DFT-LDA predicts that LaNi4Si (Cmmm) has an atomic volume of 13.4 A^3/atom.
r2SCANh predicts that PbSn15S32 (R-3m) has an atomic volume of 23.7 A^3/atom.
DFT (r2SCAN) predicts that CuEr4S3 (Cmmm) has an atomic volume of 20.7 A^3/atom.
r2SCAN+rVV10 gives BiGa2S4 (P4/nnc) an atomic volume of 24.0 A^3/atom.
r2SCAN+rVV10 predicts that GeIn4Se4 (Pa-3) has an atomic volume of 27.6 A^3/atom.
r2SCAN+rVV10 predicts that CuHgTe2 (I-42d) has an atomic volume of 29.0 A^3/atom.
DFT (r2SCAN) predicts that Au14InMg (Amm2) has an atomic volume of 17.8 A^3/atom.
DFT (r2SCAN) gives Ba5Ir2 (C2/c) an atomic volume of 38.1 A^3/atom.
DFT (r2SCAN) gives InNi2Sc (Fm-3m) an atomic volume of 15.1 A^3/atom.
r2SCANh gives CaMg40N32Zn7 (Imm2) an atomic volume of 12.2 A^3/atom.
r2SCAN+rVV10 gives C4RuSc3 (Immm) an atomic volume of 11.4 A^3/atom. In the lab, it shows a volume of 11.51 Å³/atom (293 K, diffraction).
r2SCAN+rVV10 predicts that RuTe2Th3 (C2/m) has an atomic volume of 30.4 A^3/atom.
DFT (r2SCAN) predicts that Na3Sr3GaP4 (P63mc) has an atomic volume of 25.5 A^3/atom. Experimentally, Na3Sr3GaP4 (P63mc) has a volume of 25.49 Å³/atom (diffraction).
DFT (r2SCAN) predicts that MgZr2Cu (P4/mmm) has an atomic volume of 20.1 A^3/atom.
DFT (r2SCAN) gives As2Ti3Zr (I4mm) an atomic volume of 16.9 A^3/atom.
hybrid DFT (HSE06) gives Ba7CrNb4O24V4 (C2) an atomic volume of 13.1 A^3/atom.
DFT (r2SCAN) gives As3Cs6In (P21/m) an atomic volume of 40.7 A^3/atom. Experiment gives it a volume of 39.83 Å³/atom (diffraction).
DFT (r2SCAN) gives CsCl-type CdLa (Pm-3m) an atomic volume of 30.4 A^3/atom. In the lab, it shows a volume of 29.66 Å³/atom (diffraction).
r2SCANh predicts that Al8FH47Li8Rb16 (P1) has an atomic volume of 14.5 A^3/atom.
r2SCAN+rVV10 gives Cs8Cu16IrV7Se32 (P1) an atomic volume of 25.9 A^3/atom.
r2SCAN+rVV10 predicts that PbTb5Te4 (I4/m) has an atomic volume of 29.4 A^3/atom.
DFT (r2SCAN) predicts that Ge3Sc5 (P63/mcm) has an atomic volume of 20.1 A^3/atom.
DFT (r2SCAN) predicts that BCCoZr (P4/nmm) has an atomic volume of 10.5 A^3/atom.
hybrid DFT (HSE06) predicts that INiO6Pb (P312) has an atomic volume of 13.6 A^3/atom.